DFT results

Task: estimate the r²SCAN result for Cd5SnS5Se (Cm).
Answer: density 4.838 g/cm³, mean distance to the nearest neighbour 2.563 Å, lattice constant a 15.24 Å, lattice constant b 4.226 Å, lattice constant c 10.48 Å and β of the conventional cell 110.7 °

Task: estimate the r²SCAN result for the potassium palladium oxide K2PdO2 (Immm).
Answer: density 4.453 g/cm³, mean distance to the nearest neighbour 2.335 Å, lattice constant a 3.137 Å, lattice constant b 6.053 Å, lattice constant c 8.507 Å and mean distance from the K site to its 17 nearest neighbours 3.178 Å
In the lab, it shows a density of 4.44 g/cm³ (X-ray density, X-ray diffraction) and a = 8.523, b = 6.089, c = 3.119 Å (X-ray diffraction, on the paper's own axes).

Q: What does r²SCAN give for B2 VRu?
A: The density is 9.441 g/cm³, the mean distance to the nearest neighbour is 2.590 Å, the lattice constant a is 2.990 Å and the mean distance from the Ru site to its 12 nearest neighbours is 2.723 Å.
In the lab, VRu (Pm-3m) shows a = 2.99 Å (diffraction).

Q: What does PBEsol give for Mn6ZnSiN2 (P4/mmm)?
A: The density is 7.305 g/cm³, the mean distance to the nearest neighbour is 2.003 Å, the lattice constant a is 3.694 Å, the lattice constant c is 7.513 Å and the mean distance from the Si site to its 12 nearest neighbours is 2.559 Å.

Q: What does r2SCAN+rVV10 give for the zirconium titanium tin sulfide ZrTiSnS6 (P3m1)?
A: The density is 3.821 g/cm³, the mean distance to the nearest neighbour is 2.522 Å, the lattice constant a is 3.592 Å, the lattice constant c is 17.51 Å and the mean distance from the Zr site to its 6 nearest neighbours is 2.548 Å.

Q: What does PBEsol give for the calcium technetium fluoride CaTcF6 (R-3)?
A: The density is 2.908 g/cm³, the mean distance to the nearest neighbour is 1.965 Å, the lattice constant a is 5.882 Å, the lattice constant c is 14.41 Å and the shortest distance from Tc to another atom is 1.926 Å.

Task: estimate the r²SCAN result for Ni5AgSe (P4/mmm).
Answer: density 8.994 g/cm³, mean distance to the nearest neighbour 2.412 Å, lattice constant a 3.651 Å, lattice constant c 6.653 Å and mean distance from the Ni site to its first shell of neighbours 2.583 Å

Task: estimate the r²SCAN result for Zn3Mg3Se5Te (C2/m).
Answer: density 5.268 g/cm³, mean distance to the nearest neighbour 2.608 Å, lattice constant a 12.42 Å, lattice constant b 5.477 Å, lattice constant c 7.801 Å and β of the conventional cell 109.9 °